We ran GGA-PBEsol on Sr2CuCoO6 in P4/mmm, tetragonal and found that its volume is 11.0 Å³/atom.
We ran GGA-PBEsol on Zr6Al2CO in C2/m (+2.4% biaxial strain in the (001) plane) and found that its volume is 17.8 Å³/atom.
When unstrained LiAlO2 (P41212) is measured, the volume is 10.52 Å³/atom (diffraction). When α-lithium metaaluminate in R-3m, rhombohedral (-1% (0001) biaxial strain) is calculated with rigid-ion Morse (force field), the volume is 7.8 Å³/atom.
We ran MACE-MPA-0 (machine-learned potential) on Pb2TiSiO6 in P4/mmm, tetragonal and found that its volume is 11.6 Å³/atom.
When TiSiC2 in P3m1 is calculated with PET-OMat-S+D3(BJ) (machine-learned potential), the volume is 11.6 Å³/atom.
We ran GGA-PBEsol on SrIn2Ag in P4/mmm, tetragonal (ε_[100] = +1.5%, uniaxial) and found that its volume is 24.8 Å³/atom.
When TaSiC2 in P3m1, trigonal is calculated with PET-OMAD-S (machine-learned potential), the volume is 12.2 Å³/atom.
When ordered Sc0.75In0.25N in R-3m, rhombohedral is calculated with PET-OMAD-S (machine-learned potential), the volume is 11.5 Å³/atom.
We ran RPBE on CoAu2Cu in C2/m, monoclinic (+2% (100) biaxial strain) and found that its volume is 15.9 Å³/atom.
When GeSi2N4 in P21/m, monoclinic (+3% (001) biaxial strain) is calculated with GFN1-xTB (tight binding), the volume is 12.3 Å³/atom.
When ordered Cr2S1.5Se1.5 in R3, rhombohedral (ε_[0001] = -0.8%, uniaxial) is calculated with r²SCAN, the volume is 18.5 Å³/atom.
We ran GGA-PBEsol on OsPt2Ni in P4/mmm, tetragonal and found that its volume is 13.7 Å³/atom.
When MgCdHg3ZnTe6 in P1, triclinic (ε_[010] = +3.6%, uniaxial) is calculated with LDA, the volume is 32.5 Å³/atom.
We ran SevenNet-0 (machine-learned potential) on ordered Sn0.25Ge0.25Si0.5O2 in C2, monoclinic and found that its volume is 16.3 Å³/atom.
When PbLa2TiO6 in R-3, rhombohedral is calculated with r²SCAN, the volume is 15.0 Å³/atom.
We ran LDA on ordered In0.25Ga0.75S in P3m1, trigonal and found that its volume is 21.6 Å³/atom.
When NBT in P4mm, tetragonal is calculated with GGA-PBEsol (remark: doubtful: it relaxed to a cell whose proportions differ from the given one's by over 8%), the volume is 12.2 Å³/atom.
We ran PET-OMAD-S (machine-learned potential) on Ga3PAs2 in P63mc, hexagonal and found that its volume is 21.8 Å³/atom.
We ran GGA-PBE on HfZr2Ta3N6 in Pmm2 and found that its volume is 11.4 Å³/atom.
We ran MACE-MPA-0 (machine-learned potential) on TiSi in Cmmm (-0.5% biaxial strain in the (010) plane) and found that its volume is 14.4 Å³/atom.
We ran PET-OMAD-S (machine-learned potential) on ordered KCaAs0.5Sb0.5 in P4mm, tetragonal and found that its volume is 35.1 Å³/atom.
We ran PET-OMAD-S (machine-learned potential) on InGa2N2Bi in P3m1, trigonal and found that its volume is 18.0 Å³/atom.
We ran LDA on PbSnO2 in Pma2, orthorhombic (+1% (001) biaxial strain) and found that its volume is 17.7 Å³/atom.
We ran r²SCAN on Si3C in R3m, rhombohedral (at a pressure of 15 GPa) and found that its volume is 13.0 Å³/atom.